First-principles data

We ran DFT (LDA) on PbHgS2 [P4/mmm, No. 123] (remark: without LO-TO splitting) and found that its ω_max(Γ) is 194 cm-1. When WSnPt2S8 [C2/m, No. 12] is calculated with GFN1-xTB (tight binding) (remark: without LO-TO splitting), the ω_max(Γ) is 350 cm-1. When C4H6N2S2Pb [Pmmn] is calculated with SevenNet-0+D3(BJ) (machine-learned potential) (remark: without LO-TO splitting), the ω_max(Γ) is 3154 cm-1. When Sr2NiReO6 [Fm-3m, No. 225] is calculated with PET-OMat-S (machine-learned potential) (remark: without LO-TO splitting), the ω_max(Γ) is 796 cm-1. When C5H10N2O6 [P21, No. 4] is calculated with CHGNet 0.3.0+D3(BJ) (machine-learned potential) (remark: doubtful: it relaxed to a cell whose proportions differ from the given one's by over 8%; without LO-TO splitting), the ω_max(Γ) is 3480 cm-1. We ran MACE-MPA-0 (machine-learned potential) on MnSiAl2 [I4/mmm, No. 139] (remark: without LO-TO splitting) and found that its ω_max(Γ) is 386 cm-1. When AgCu2GaS4 [Pmn21, No. 31] is calculated with PET-MAD-S 1.6 (machine-learned potential) (remark: without LO-TO splitting), the ω_max(Γ) is 342 cm-1. We ran MACE-MPA-0 (machine-learned potential) on CoRuAl [I4mm, No. 107] (remark: without LO-TO splitting) and found that its ω_max(Γ) is 240 cm-1. We ran MACE-MPA-0 (machine-learned potential) on Sc4SbTe2Se [I4/mmm, No. 139] (remark: without LO-TO splitting) and found that its ω_max(Γ) is 213 cm-1. When Ca2Pt [Fm-3m, No. 225] is calculated with SevenNet-l3i5 (machine-learned potential) (remark: without LO-TO splitting), the ω_max(Γ) is 199 cm-1. We ran Stillinger-Weber (force field) on Cd2ZnS2Se [P3m1, No. 156] (under 3 GPa pressure) (remark: without LO-TO splitting) and found that its ω_max(Γ) is 439 cm-1. We ran MACE-MPA-0 (machine-learned potential) on TiW2CuCo8 [P3m1, No. 156] (remark: without LO-TO splitting) and found that its ω_max(Γ) is 337 cm-1. When MgZr7 [Immm, No. 71] is calculated with MACE-MPA-0 (machine-learned potential) (remark: without LO-TO splitting), the ω_max(Γ) is 183 cm-1. When C7H13Cl2N [P212121, No. 19] is calculated with HSE06+D3(BJ) (remark: without LO-TO splitting), the ω_max(Γ) is 3168 cm-1. We ran DFT-PBEsol on BaCdO2 [P4/mmm, No. 123] (remark: without LO-TO splitting) and found that its ω_max(Γ) is 385 cm-1. When C4F6 [R-3m, No. 166] ((0001) in-plane biaxial strain of +3%) is calculated with HSE06+D3 (remark: without LO-TO splitting), the ω_max(Γ) is 2441 cm-1. We ran PET-MAD-S 1.6 (machine-learned potential) on In3AlGa2P3Sb3 [P31m] (remark: without LO-TO splitting) and found that its ω_max(Γ) is 403 cm-1. When Sr2NiPd [P63/mmc] is calculated with MACE-MPA-0 (machine-learned potential) (remark: without LO-TO splitting), the ω_max(Γ) is 183 cm-1. When PbBi2HfO6 [R3, No. 146] is calculated with MACE-MPA-0 (machine-learned potential) (remark: without LO-TO splitting), the ω_max(Γ) is 561 cm-1. When CuAl2O4 [P-42m, No. 111] is calculated with DFT-PBEsol (remark: without LO-TO splitting), the ω_max(Γ) is 741 cm-1. We ran MACE-MPA-0 (machine-learned potential) on KLaZr2O6 [Amm2, No. 38] (remark: without LO-TO splitting) and found that its ω_max(Γ) is 753 cm-1. We ran SG4 on BeCd3Se2Te2 [Pmm2] (remark: without LO-TO splitting) and found that its ω_max(Γ) is 438 cm-1. We ran PET-OMat-S (machine-learned potential) on Y2GaAl [P4/mmm, No. 123] (remark: without LO-TO splitting) and found that its ω_max(Γ) is 225 cm-1. When AgIn4 [I41/a] is calculated with PET-OMat-S (machine-learned potential) (remark: without LO-TO splitting), the ω_max(Γ) is 121 cm-1. We ran PET-OMat-S (machine-learned potential) on MoP [P63/mmc, No. 194] ((0001) in-plane biaxial strain of +1%) (remark: without LO-TO splitting) and found that its ω_max(Γ) is 432 cm-1. Measurements on unstrained MoP (P-6m2) find a highest zone-centre phonon of 409 cm⁻¹ (single crystal, Raman at room temperature). When K2S3 [Cmc21, No. 36] (under uniaxial strain of +0.8% in the [100] direction) is calculated with DFT-PBEsol (remark: without LO-TO splitting), the ω_max(Γ) is 449 cm-1. When CaPb2O5 [P-1, No. 2] is calculated with SevenNet-0 (machine-learned potential) (remark: without LO-TO splitting), the ω_max(Γ) is 560 cm-1. When MoCo4Pt [F-43m, No. 216] is calculated with MACE-MPA-0 (machine-learned potential) (remark: without LO-TO splitting), the ω_max(Γ) is 252 cm-1. We ran SevenNet-l3i5 (machine-learned potential) on Fe2Au3Ge [P63/mmc, No. 194] (remark: doubtful: it relaxed to a cell whose proportions differ from the given one's by over 8%; without LO-TO splitting) and found that its ω_max(Γ) is 297 cm-1. When Cr6InSi [Pm-3, No. 200] is calculated with DFT-PBEsol (remark: without LO-TO splitting), the ω_max(Γ) is 382 cm-1. We ran r²SCAN+D3(BJ) on C2H3N [P21/c, No. 14] (under 6 GPa pressure) (remark: without LO-TO splitting) and found that its ω_max(Γ) is 3175 cm-1. When C2H3N (P21/c) at ambient pressure is measured, the highest zone-centre phonon is 3000 cm⁻¹ (81 K, infrared transmission). When CsInTlBi [R3m, No. 160] is calculated with DFT-PBEsol (remark: without LO-TO splitting), the ω_max(Γ) is 92 cm-1.